Relaxed structures from a DFT study of Mo on Ta's site in SrBi2Ta2O9 (Cmc21)

They can include metastable forms and reference structures, such as a clean host or a free molecule. Learned potentials proposed many of the starting structures, and made any amorphous part.

A periodic cell (Bi16MoO72Sr8Ta15, charge -1, net moment 2 μB), relaxed in DD-RSH-CAM with forces of up to 0.15 eV/Å left:
112
Lattice="0 0 -11.1166 0 11.1055 -5.5583 12.5713 -2.7764 0" pbc="T T T"
O 10.528 8.382 -15.513
O 6.223 8.54 -15.117
O 8.681 4.571 -14.155
O 3.897 7.325 -14.154
O 12.546 3.931 -14.102
Ta 10.526 4.185 -14.019
Ta 2.059 6.94 -14.043
Sr 0.049 9.749 -14.027
Bi 5.015 3.986 -13.397
Bi 7.554 6.748 -13.394
Bi 5.015 9.522 -13.394
O 10.486 2.726 -12.745
O 1.666 2.767 -12.685
O 2.047 5.545 -12.704
O 10.893 5.52 -12.663
O 1.663 8.298 -12.679
O 10.52 8.283 -12.743
O 6.218 2.584 -12.348
O 6.353 5.37 -12.347
O 6.219 8.147 -12.344
O 8.693 0.989 -11.378
O 3.906 3.795 -11.394
O 8.678 6.554 -11.368
O 3.904 9.333 -11.369
O 12.562 1.644 -11.335
O 12.548 7.16 -11.296
Ta 2.062 9.728 -11.286
Sr 0.059 1.374 -11.227
Ta 10.528 1.385 -11.247
Ta 2.059 4.142 -11.239
Sr 0.028 6.938 -11.243
Ta 10.521 6.939 -11.238
Bi 5.071 1.607 -10.704
Bi 7.558 -1.169 -10.621
Bi 7.561 4.398 -10.608
Bi 5.017 7.171 -10.618
O 10.487 2.825 -9.963
O 10.483 8.382 -9.956
O 2.02 -0.061 -9.91
O 10.914 0.038 -9.887
O 1.675 2.843 -9.926
O 2.065 5.595 -9.921
O 10.883 5.587 -9.886
O 1.663 8.341 -9.891
O 6.364 0.219 -9.582
O 6.201 2.976 -9.567
O 6.348 5.753 -9.552
O 6.227 8.533 -9.565
O 8.691 -1 -8.601
O 3.773 1.718 -8.558
O 8.676 4.554 -8.593
O 3.907 7.336 -8.578
Ta 10.525 -1.363 -8.464
O 0.021 1.185 -8.54
Mo 2.055 1.408 -8.481
O 12.552 3.923 -8.546
Sr 0.051 4.168 -8.463
Ta 10.518 4.175 -8.463
Ta 2.061 6.976 -8.483
Sr 0.026 9.733 -8.475
Bi 7.551 1.2 -7.842
Bi 5.055 4.019 -7.83
Bi 7.57 6.762 -7.838
Bi 5.015 9.508 -7.84
O 10.484 2.721 -7.185
O 10.489 8.279 -7.187
O 2.001 -0.047 -7.076
O 10.904 -0.036 -7.105
O 1.643 2.814 -7.059
O 10.889 5.512 -7.106
O 2.054 5.568 -7.126
O 1.659 8.321 -7.136
O 6.356 -0.185 -6.795
O 6.211 2.59 -6.803
O 6.361 5.381 -6.794
O 6.235 8.156 -6.785
O 8.68 0.995 -5.818
O 3.916 3.814 -5.803
O 8.684 6.566 -5.812
O 12.554 7.17 -5.786
O 3.902 9.338 -5.817
Sr 0.051 1.373 -5.703
Ta 10.523 1.387 -5.68
O 12.544 1.646 -5.743
Ta 2.064 4.127 -5.727
Sr 0.028 6.928 -5.698
Ta 10.53 6.938 -5.687
Ta 2.062 9.719 -5.674
Bi 7.561 -1.164 -5.066
Bi 5.028 1.624 -5.059
Bi 5.019 7.169 -5.051
Bi 7.578 4.393 -5.035
O 10.471 2.831 -4.4
O 1.657 8.311 -4.356
O 2.056 0.005 -4.324
O 10.898 0.037 -4.329
O 1.679 2.794 -4.324
O 2.033 5.564 -4.343
O 10.897 5.592 -4.331
O 6.361 0.206 -4.011
O 6.238 2.98 -3.999
O 6.358 5.764 -4.006
O 12.559 -1.622 -2.99
O 8.686 -0.972 -3.025
O 3.904 1.776 -3.022
Ta 10.529 -1.368 -2.903
Ta 2.067 1.402 -2.918
Sr 0.033 4.186 -2.918
Bi 7.576 1.172 -2.304
O 2.055 0.001 -1.567
O 10.913 -0.038 -1.545
O 6.339 -0.157 -1.223

A periodic cell (Bi16MoO72Sr8Ta15, charge -1), relaxed in HSE06:
112
Lattice="0 0 -11.1166 0 11.1055 -5.5583 12.5713 -2.7764 0" pbc="T T T"
O 10.496 8.405 -15.526
O 1.664 8.327 -15.446
O 6.258 8.493 -15.111
O 12.544 3.918 -14.092
O 8.654 4.576 -14.141
O 3.924 7.331 -14.136
Ta 10.508 4.184 -14.014
Ta 2.079 6.936 -14.038
Sr 0.047 9.745 -14.013
Bi 5.02 4 -13.451
Bi 7.551 6.762 -13.445
Bi 5.018 9.536 -13.447
O 10.451 2.701 -12.76
O 10.486 8.261 -12.757
O 1.672 2.751 -12.66
O 2.081 5.518 -12.718
O 1.671 8.282 -12.654
O 10.884 5.508 -12.642
O 6.257 2.631 -12.343
O 6.317 5.415 -12.338
O 6.254 8.195 -12.338
O 8.666 0.986 -11.361
O 3.932 3.789 -11.379
O 8.651 6.553 -11.351
O 3.931 9.329 -11.351
O 12.561 1.654 -11.326
O 12.547 7.172 -11.289
Ta 2.083 9.73 -11.285
Sr 0.057 1.378 -11.214
Ta 10.508 1.385 -11.241
Ta 2.079 4.14 -11.231
Sr 0.029 6.941 -11.227
Ta 10.502 6.94 -11.233
Bi 5.074 1.591 -10.759
Bi 7.553 -1.181 -10.672
Bi 7.559 4.383 -10.656
Bi 5.02 7.159 -10.67
O 10.455 2.847 -9.975
O 10.45 8.404 -9.969
O 2.054 -0.033 -9.911
O 10.906 0.049 -9.866
O 1.69 2.848 -9.895
O 2.098 5.618 -9.934
O 10.876 5.598 -9.866
O 1.673 8.359 -9.869
O 6.324 0.17 -9.573
O 6.239 2.927 -9.563
O 6.264 8.485 -9.556
O 6.31 5.704 -9.542
O 8.664 -0.996 -8.58
O 8.65 4.558 -8.575
O 3.935 7.342 -8.559
Ta 10.505 -1.363 -8.458
O 0.022 1.171 -8.531
Mo 2.067 1.406 -8.476
O 3.799 1.718 -8.527
O 12.551 3.912 -8.538
Ta 10.501 4.175 -8.457
Ta 2.082 6.98 -8.478
Sr 0.028 9.732 -8.461
Sr 0.05 4.166 -8.448
Bi 7.546 1.215 -7.894
Bi 5.059 4.034 -7.886
Bi 7.565 6.776 -7.888
Bi 5.016 9.522 -7.891
O 10.452 2.697 -7.2
O 10.455 8.255 -7.201
O 2.038 -0.056 -7.095
O 10.899 -0.049 -7.084
O 2.086 5.548 -7.141
O 10.881 5.5 -7.085
O 1.668 8.309 -7.108
O 1.655 2.793 -7.047
O 6.317 -0.137 -6.788
O 6.25 2.637 -6.796
O 6.322 5.425 -6.788
O 6.271 8.205 -6.779
O 8.655 0.99 -5.8
O 3.94 3.81 -5.787
O 8.657 6.564 -5.794
O 12.555 7.184 -5.776
O 3.929 9.336 -5.799
Sr 0.052 1.374 -5.687
Ta 10.504 1.387 -5.676
O 12.542 1.656 -5.736
Ta 2.083 4.125 -5.726
Sr 0.031 6.931 -5.683
Ta 10.511 6.939 -5.68
Ta 2.082 9.723 -5.664
Bi 7.556 -1.176 -5.121
Bi 5.03 1.612 -5.11
Bi 7.576 4.381 -5.084
Bi 5.02 7.157 -5.104
O 10.437 2.853 -4.413
O 2.064 5.585 -4.36
O 2.088 0.027 -4.337
O 10.89 0.046 -4.309
O 1.689 2.81 -4.3
O 10.892 5.603 -4.311
O 6.323 0.16 -4.005
O 6.275 2.934 -3.994
O 6.32 5.718 -3.999
O 12.558 -1.636 -2.982
O 8.658 -0.968 -3.005
O 3.932 1.78 -3.002
Ta 10.51 -1.368 -2.897
Ta 2.087 1.403 -2.912
Sr 0.035 4.181 -2.903
Bi 7.572 1.185 -2.356
O 2.087 -0.021 -1.577
O 10.906 -0.052 -1.523
O 6.3 -0.107 -1.213

A periodic cell (Bi16MoO72Sr8Ta15, charge -1), relaxed in DD-RSH-CAM with forces of up to 0.16 eV/Å left:
112
Lattice="0 0 -11.1166 0 11.1055 -5.5583 12.5713 -2.7764 0" pbc="T T T"
O 10.516 8.378 -15.515
O 6.221 8.533 -15.122
O 8.681 4.571 -14.157
O 3.893 7.322 -14.155
O 12.548 3.933 -14.099
Ta 10.525 4.186 -14.02
Ta 2.062 6.941 -14.042
Sr 0.038 9.753 -14.03
Bi 5.025 3.974 -13.389
Bi 7.556 6.746 -13.395
Bi 5.029 9.524 -13.4
O 10.486 2.731 -12.742
O 1.667 2.765 -12.681
O 2.049 5.543 -12.704
O 10.895 5.524 -12.667
O 1.663 8.306 -12.678
O 10.511 8.286 -12.741
O 6.214 2.589 -12.329
O 6.351 5.374 -12.345
O 6.224 8.148 -12.346
O 8.689 0.994 -11.374
O 3.895 3.802 -11.38
O 8.679 6.559 -11.373
O 3.898 9.342 -11.372
O 12.562 1.643 -11.335
O 12.553 7.171 -11.306
Ta 2.064 9.73 -11.287
Sr 0.041 1.374 -11.227
Ta 10.523 1.386 -11.246
Ta 2.055 4.147 -11.236
Sr 0.022 6.939 -11.244
Ta 10.519 6.941 -11.24
Bi 7.554 -1.17 -10.617
Bi 5.025 1.598 -10.633
Bi 7.552 4.382 -10.608
Bi 5.028 7.163 -10.624
O 10.492 2.824 -9.961
O 10.486 8.379 -9.954
O 2.074 -0.05 -9.926
O 10.909 0.039 -9.892
O 1.666 2.83 -9.919
O 2.059 5.589 -9.922
O 10.889 5.587 -9.891
O 1.666 8.346 -9.898
O 6.351 0.204 -9.564
O 6.212 2.971 -9.555
O 6.346 5.747 -9.56
O 6.232 8.527 -9.567
O 8.69 -0.998 -8.604
O 3.833 1.792 -8.576
O 12.555 3.922 -8.552
O 8.679 4.549 -8.599
O 3.9 7.333 -8.586
Ta 10.528 -1.365 -8.465
O 0 1.179 -8.543
Mo 2.055 1.405 -8.486
Sr 0.037 4.169 -8.456
Ta 10.52 4.177 -8.465
Ta 2.063 6.978 -8.481
Sr 0.022 9.739 -8.477
Bi 7.557 1.197 -7.836
Bi 5.029 3.98 -7.84
Bi 7.557 6.743 -7.835
Bi 5.021 9.512 -7.84
O 10.489 2.728 -7.182
O 10.497 8.283 -7.185
O 2.019 -0.042 -7.104
O 10.897 -0.03 -7.107
O 1.67 2.828 -7.066
O 10.895 5.516 -7.112
O 2.055 5.57 -7.127
O 1.658 8.32 -7.138
O 6.356 -0.184 -6.789
O 6.219 2.588 -6.789
O 6.356 5.371 -6.79
O 6.234 8.148 -6.787
O 8.679 1 -5.815
O 3.918 3.822 -5.782
O 8.686 6.565 -5.815
O 12.562 7.176 -5.779
O 3.899 9.324 -5.831
Sr 0.048 1.383 -5.715
Ta 10.522 1.389 -5.68
O 12.545 1.646 -5.744
Ta 2.073 4.133 -5.724
Sr 0.025 6.927 -5.695
Ta 10.527 6.938 -5.687
Ta 2.066 9.719 -5.676
Bi 7.562 -1.165 -5.061
Bi 5.035 1.616 -5.058
Bi 5.027 7.153 -5.062
Bi 7.569 4.387 -5.042
O 10.476 2.83 -4.396
O 1.659 8.321 -4.355
O 2.054 0.014 -4.339
O 10.899 0.036 -4.332
O 1.679 2.8 -4.325
O 2.031 5.575 -4.345
O 10.902 5.591 -4.335
O 6.358 0.202 -4.009
O 6.241 2.973 -3.994
O 6.357 5.757 -4.005
O 12.562 -1.621 -2.994
O 8.687 -0.976 -3.027
O 3.897 1.768 -3.025
Ta 10.527 -1.367 -2.905
Ta 2.065 1.403 -2.917
Sr 0.027 4.187 -2.918
Bi 7.552 1.182 -2.282
O 2.053 -0.007 -1.578
O 10.912 -0.035 -1.548
O 6.339 -0.173 -1.219

A periodic cell (Bi16MoO72Sr8Ta15, charge -1, net moment 2 μB), relaxed in DD-RSH-CAM with forces of up to 0.18 eV/Å left:
112
Lattice="0 0 -11.1166 0 11.1055 -5.5583 12.5713 -2.7764 0" pbc="T T T"
O 1.666 8.337 -15.465
O 10.509 8.374 -15.513
O 6.222 8.522 -15.124
O 8.681 4.569 -14.154
O 3.892 7.318 -14.151
O 12.551 3.938 -14.096
Ta 10.518 4.187 -14.02
Ta 2.065 6.943 -14.041
Sr 0.027 9.748 -14.031
Bi 5.029 3.967 -13.385
Bi 7.556 6.741 -13.4
Bi 5.036 9.523 -13.409
O 10.492 2.738 -12.734
O 1.671 2.757 -12.673
O 2.05 5.534 -12.706
O 10.898 5.53 -12.671
O 1.665 8.311 -12.677
O 10.508 8.291 -12.737
O 6.22 2.601 -12.326
O 6.346 5.378 -12.343
O 6.228 8.149 -12.347
O 8.684 1.004 -11.366
O 3.888 3.804 -11.362
O 8.683 6.564 -11.379
O 3.892 9.357 -11.376
O 12.562 1.636 -11.336
O 12.559 7.185 -11.323
Ta 2.063 9.729 -11.285
Sr 0.025 1.374 -11.231
Ta 10.518 1.385 -11.245
Ta 2.052 4.151 -11.236
Sr 0.016 6.937 -11.247
Ta 10.516 6.942 -11.243
Bi 7.545 -1.171 -10.614
Bi 4.98 1.593 -10.563
Bi 7.541 4.364 -10.613
Bi 5.039 7.153 -10.626
O 2.122 -0.02 -9.95
O 10.499 2.821 -9.956
O 10.496 8.375 -9.95
O 10.908 0.038 -9.894
O 1.663 2.813 -9.903
O 2.052 5.585 -9.926
O 10.897 5.588 -9.896
O 1.671 8.357 -9.905
O 6.346 5.745 -9.57
O 6.233 8.523 -9.567
O 6.331 0.188 -9.548
O 6.218 2.969 -9.545
O 8.69 -0.993 -8.601
O 3.898 1.854 -8.589
O 12.559 3.926 -8.557
O 8.682 4.543 -8.603
O 3.895 7.324 -8.596
O 12.561 -1.604 -8.548
Ta 10.532 -1.366 -8.465
Mo 2.054 1.41 -8.486
Ta 10.521 4.181 -8.467
Ta 2.062 6.98 -8.476
Sr 0.017 9.744 -8.475
Sr 0.029 4.176 -8.45
Bi 7.55 1.191 -7.83
Bi 5.004 3.94 -7.843
Bi 7.549 6.734 -7.837
Bi 5.03 9.516 -7.837
O 10.496 2.736 -7.178
O 10.51 8.289 -7.178
O 2.039 -0.023 -7.149
O 10.896 -0.023 -7.108
O 1.685 2.828 -7.067
O 10.9 5.522 -7.116
O 2.057 5.564 -7.133
O 1.658 8.315 -7.136
O 6.352 -0.186 -6.781
O 6.222 2.587 -6.775
O 6.358 5.369 -6.78
O 6.23 8.139 -6.785
O 8.678 1.01 -5.815
O 3.917 3.827 -5.769
O 8.69 6.562 -5.815
O 12.569 7.181 -5.769
O 3.9 9.315 -5.841
Sr 0.04 1.391 -5.712
Ta 10.519 1.39 -5.679
O 12.545 1.645 -5.746
Ta 2.075 4.136 -5.717
Sr 0.022 6.928 -5.69
Ta 10.524 6.938 -5.687
Ta 2.072 9.722 -5.677
Bi 7.559 -1.172 -5.054
Bi 5.036 1.6 -5.06
Bi 7.549 4.373 -5.06
Bi 5.033 7.139 -5.071
O 2.054 0.03 -4.369
O 10.481 2.827 -4.39
O 2.031 5.59 -4.354
O 10.898 0.033 -4.335
O 1.676 2.811 -4.32
O 10.904 5.588 -4.337
O 6.353 0.198 -4.005
O 6.233 2.964 -3.993
O 6.354 5.747 -4.004
O 12.565 -1.616 -2.995
O 8.688 -0.992 -3.034
O 3.894 1.76 -3.028
Ta 10.521 -1.367 -2.906
Ta 2.063 1.405 -2.917
Sr 0.02 4.19 -2.917
Bi 7.537 1.2 -2.266
O 2.053 -0.026 -1.604
O 10.908 -0.03 -1.55
O 6.35 -0.191 -1.226
